Computed values

crystal; symmetry; system; functional; remark; magnetic moment [Bohr magnetons per atom]; measured
monoclinic iron dichloride (FeCl2); C2/m; +1.5% (001) biaxial strain; rev-vdW-DF2; not the ground state; 0.00; unstrained FeCl2 (R-3m): saturation moment per atom = 1.467 μB (single crystal, in a saturating field, 4.2 K, saturation magnetisation above the metamagnetic transition)
trigonal Fe3Co10Pt; P3m1; -; DFT-PBEsol; -; 1.66; -
Co2AlCu; P-6m2; on the lattice of Co2NiCu; DFT-PBE; -; 0.58; -
orthorhombic TiSi2C2Sn; Imm2; -; DFT-r2SCAN; -; 0.22; -
defect chalcopyrite manganese gallium sulfide; -; ferromagnetic; DFT-PBEsol; -; 0.71; -
orthorhombic TiOHCl; Pmm2; -0.8% (001) biaxial strain; DFT-PBE; -; 0.25; -
CrTaTe4; P2/m; -1% uniaxial strain along [010]; DFT (LDA); -; 0.42; -
tetragonal SmLaSb2Te2; P4mm; -1.5% (100) biaxial strain; DFT-PBEsol; -; 0.87; -
tetragonal KLaCr2O6; P4/mmm; -; DFT-PBEsol; -; 0.40; -
CoPtNi; Imm2; +2% biaxial strain in the (001) plane; DFT (LDA); -; 0.93; -
GdSeS; P4/nmm; +1.12% shear strain between [100] and [001]; DFT-PBE; -; 2.30; -
monoclinic Cr2MnP3; Pm; -; DFT-PBE; -; 0.51; -
Ti2Sn2ReSe10; -; two-dimensional crystal; DFT-r2SCAN; -; 0.08; -
Ni3GeO5; P4/nmm; -; PBE+U; -; 0.00; -
orthorhombic Mn2Fe3Pt3; Pmm2; -; DFT-r2SCAN; -; 2.15; -
EuRu2GaAs; I4mm; -0.75% biaxial strain in the (001) plane; DFT-PBE; -; 1.37; -
KTiOSe; Pmm2; -1.5% biaxial strain in the (100) plane; DFT-PBE; -; 0.25; -
CoNiAl; Cm; -; DFT-PBE; -; 0.25; -
cubic CoNi2; Fm-3m; -; optB86b-vdW; -; 1.04; -
FeRhO4; -; two-dimensional crystal; rSCAN; -; 0.45; -
monoclinic CoPd2Mn; Cm; -; revPBE; -; 1.59; -
TiRuO4; P21/c; at 10 GPa; DFT-PBE; -; 0.08; -
CdNiO2; R-3m; +1.2% biaxial strain in the (0001) plane; PBE+U; -; 0.00; -
monoclinic Fe3CoPd3; Cm; -; DFT (LDA); -; 1.58; -
tetragonal vanadium(IV) oxide (VO2); I41/amd; -; DFT-PBEsol; -; 0.33; -
HfNiSi; Pnma; -; DFT-PBE; -; 0.00; -
MnCuAlSn; P4mm; +2.4% biaxial strain in the (001) plane; DFT-PBE; -; 0.00; -
monoclinic CsV2F7; C2/c; -; PBE+U; -; 0.40; -
cubic Y12Ni6Pb; Im-3; -; DFT-PBE; -; 0.00; -
B2 CoFe; -; under 4.5 GPa; r²SCAN+rVV10; -; 2.39; CoFe (CsCl type (B2), Pm-3m) at ambient pressure: saturation moment per atom = 2.35 μB (atomically ordered)
HfNb2TiO8; Cmm2; +4.5% biaxial strain in the (010) plane; DFT (LDA); -; 0.16; -
rhombohedral RhCo4Ni2; R3m; -1.5% (0001) biaxial strain; DFT-PBE; -; 1.25; -